DFT results

Compound; Symmetry; System; expt.; Theory; Remark; Result
ZrSSe; No. 156; -; ZrSSe (P-3m1): band gap 1.46 eV (single crystal, n-type, approximate); r²SCAN; -; computed electronic band gap 0.7 eV
cubic perovskite BaZrO3; -; uniaxially strained by -1.2% along [111]; unstrained BaZrO3 (Pm-3m): volume 14.73 Å³/atom (diffraction); rigid-ion Morse (force field); -; V/N 15 Å³ per atom
LaNbO4; I41/a; -0.75% biaxial strain in the (001) plane; unstrained LaNbO4 (monoclinic, C2/c): density 5.906 g/cm³ (powder, X-ray density, XRD unit cell); GGA-PBE; -; "lattice parameter a 5.388 angstrom; c-axis lattice parameter 11.81 angstrom; ρ 5.732 g/cm^3; average nearest-neighbor distance 1.977 angstrom; minimum first-shell distance around O 1.873 angstrom; distance from O to its farthest first-shell neighbor 1.873 angstrom"
TaVO4; No. 65; -; -; PET-OMat-S (machine-learned potential); -; V/N 12 Å³ per atom
Hf3Zr5N8; P3m1; -; -; r²SCAN; -; heat of formation -2.0 eV per atom
Y3Sc4N7; No. 166; R-3m ordered phase, 14% dissimilar pairs; -; MACE-MPA-0+D3(BJ) (machine-learned potential); -; energy relative to the R3m ordering 2.281 meV per atom
PbSi3C4; No. 38; -; -; GLLB-SC; -; effective mass of electrons 0.32 m_e
3C-SiC; F-43m; -; -; GGA-PBEsol; doubtful: it includes the strain energy of another functional's geometry; relative energy E_rel (reference: P63mc structure) 0.55 meV per atom
AlN; No. 194; -; -; revTPSS; -; min. optical phonon freq. at Γ (imag. as negative) 192.6 cm-1
MnCoNi2; No. 47; -; -; GGA-PBEsol; -; "lattice parameter a 2.465 angstrom; b lattice parameter 3.501 angstrom; c-axis lattice parameter 4.948 angstrom; ρ 8.992 g/cm^3; average nearest-neighbor distance 2.440 angstrom"
ZnSiTe3; R3c; -; -; MACE-MPA-0 (machine-learned potential); -; heat of formation 0.0 eV per atom
zinc-blende ZnSe; No. 216; biaxially strained by +2% in the (001) plane; -; RPBE+D3; -; "energy difference ΔE with respect to the unstrained lattice 3.344 meV per atom; average in-plane stress (σ_xx + σ_yy)/2 (tensile > 0) 1.239 GPa"
Pb2NbTiO6; No. 99; -; -; LDA; doubtful; heat of formation -2.6 eV per atom
Ti2PBr; P-6m2; -1% biaxial strain in the (0001) plane; -; GGA-PBE; -; computed electronic band gap 0.0 eV
W3ReS6Se2; No. 156; -; -; LDA; -; net magnetic moment μ 0.0 μB/atom
SrZn5; No. 191; keeping the LaZn5 lattice; -; GGA-PBEsol; -; "average nearest-neighbor distance 2.686 angstrom; average Sr-site bond length (18 nearest neighbors) 3.297 angstrom"
TaTi3Si4; No. 47; -; -; GGA-PBE; -; V/N 15 Å³ per atom
Hf2ZrGeO8; No. 38; -; -; PET-OMat-S (machine-learned potential); -; V/N 11 Å³ per atom
Ga3AlPAs3; R3m; +2% biaxial strain in the (0001) plane, other dimensions held; -; GGA-PBEsol; -; computed minimum direct energy gap 0.601 eV
Li2PdI6; No. 139; -; -; GGA-PBE; -; V/N 36 Å³ per atom
Pb2HfTiO6; P4mm; -; -; GGA-PBEsol; doubtful; effective mass of electrons 0.87 m_e
SrAl2SnO6; No. 121; -; -; PBE0@PBE; -; computed electronic band gap 3.1 eV
HfTe2I2; -; nanosheet; -; PET-OMat-S (machine-learned potential); -; min. optical phonon freq. at Γ (imag. as negative) 40.36 cm-1
Na2PdC2; No. 164; under 2.5 GPa pressure; -; GGA-PBEsol; doubtful; m_h* (harmonic average over directions) 0.746 m_e
RuNbN2; No. 166; keeping the CrNbN2 lattice; -; LDA (VWN); -; "density of electronic states g(E) within roughly 0.2 eV on either side of the Fermi level 0.379 states/eV per atom; average Fermi velocity 5.570 10⁵ m/s"
Mg2TiGeO6; No. 146; biaxially strained by +1% in the (0001) plane; -; MACE-MPA-0 (machine-learned potential); -; V/N 11 Å³ per atom
delafossite CuAlO2; No. 166; biaxially strained by +1.2% in the (0001) plane; -; PET-OMAD-S (machine-learned potential); -; "energy difference ΔE with respect to the unstrained lattice 2.956 meV per atom; average in-plane stress (σ_xx + σ_yy)/2 (tensile > 0) 3.888 GPa"
TaNbC; No. 156; -; -; LDA; -; heat of formation -0.6 eV per atom
LaYAl2O6; No. 155; biaxially strained by +2.4% in the (0001) plane; -; GGA-PBE; -; strain component in the direction normal to (0001) -1.075 %
ordered Mg0.125Hg0.875O; No. 156; -; -; SevenNet-0 (machine-learned potential); -; "Voigt–Reuss–Hill shear modulus 11.86 GPa; Young's modulus (Voigt–Reuss–Hill average) 33.96 GPa; elastic stiffness coefficient c11 91.98 GPa; elastic stiffness coefficient c12 68.30 GPa; elastic stiffness coefficient c13 77.13 GPa; elastic stiffness coefficient c33 137.1 GPa"
Mo6CoAg; No. 200; biaxially strained by +1.6% in the (001) plane; -; LDA; -; "density of electronic states g(E) within roughly 0.2 eV on either side of the Fermi level 1.241 states/eV per atom; spin polarisation in the vicinity of the Fermi level -10.73 %; largest atomic spin magnetic moment 0.384 μB"
GeSi3C3Sn; No. 6; biaxially strained by -2.4% in the (010) plane; -; LDA; -; V/N 13 Å³ per atom